r2SCAN predicts that Ca on a BeTe(001) substrate has a γ_int of -2.33 J/m2.
r2SCAN predicts that an orthorhombic AlHoNi₄(131) slab in Cmmm (spin polarisation off) has a specific surface energy of 2.00 J/m2.
r2SCAN gives NdPtAl2 in Cmcm a density ρ of 7.99 g cm⁻³, a decomposition energy (negative if stable) of -26 meV per atom and a density of states at the Fermi level of 0.38 per eV per atom.
r²SCAN+rVV10 with HSE06 band edges predicts that β-Mo₂N(001) on a monoclinic Ga₂O₃(100) substrate (remark: this method failed a lab check: a barrier's change between two metals on one substrate) has a barrier height ΦBn of -0.0497 eV and a barrier height ΦBp of 4.22 eV.
Experimentally, TeO3 (R-3c) has a band gap of 3.25 eV (VF3-type rhombohedral (phase I, beta-TeO3), powder). DD-RSH-CAM with spin-orbit coupling predicts that rhombohedral tellurium trioxide in R3̄c has a calculated bandgap of 4.16 eV.
r²SCAN+rVV10 predicts that body-centered tetragonal In(001) on top of orthorhombic AlGaN₂(100) [wurtzite (11-20)], coincidence cell 2 has a minimum distance across the interface d_min of 2.22 Å and an interface dipole potential step ΔV of -0.257 eV.
r2SCAN predicts that an orthorhombic PZr₃(112) slab in Cmcm has an E_vac − EF of 3.76 eV.
r²SCAN+rVV10 gives hexagonal AlN(112̄0) on top of monoclinic Nb₂O₅(100) an interfacial work of separation of 2.65 J/m2, a minimum distance across the interface d_min of 1.81 Å and an interface dipole potential step ΔV of -1.23 eV.
r2SCAN predicts that tetragonal HfIn₂PdRu₂ in P4/mmm has a volume per atom of 16.9 Å^3/atom.
r²SCAN+rVV10 gives P42/mnm IrO2(101) on P42/mnm GeO2(101), fit 2 (remark: this method failed a lab check: work of separation) an interfacial work of separation of 4.29 J/m2.
r²SCAN+rVV10 with HSE06 band edges predicts that P63/mmc GaS(0001) on F-43m BeSe(110), fit 2 has a valence band step from BeSe to GaS of 0.313 eV and a conduction band step from BeSe to GaS of -0.745 eV.
r²SCAN+rVV10 predicts that P63/mmc Nd(0001) on P63mc AlN(0001)A, fit 2 (remark: this method failed a lab check: work of separation) has an interfacial work of separation of 3.14 J/m2.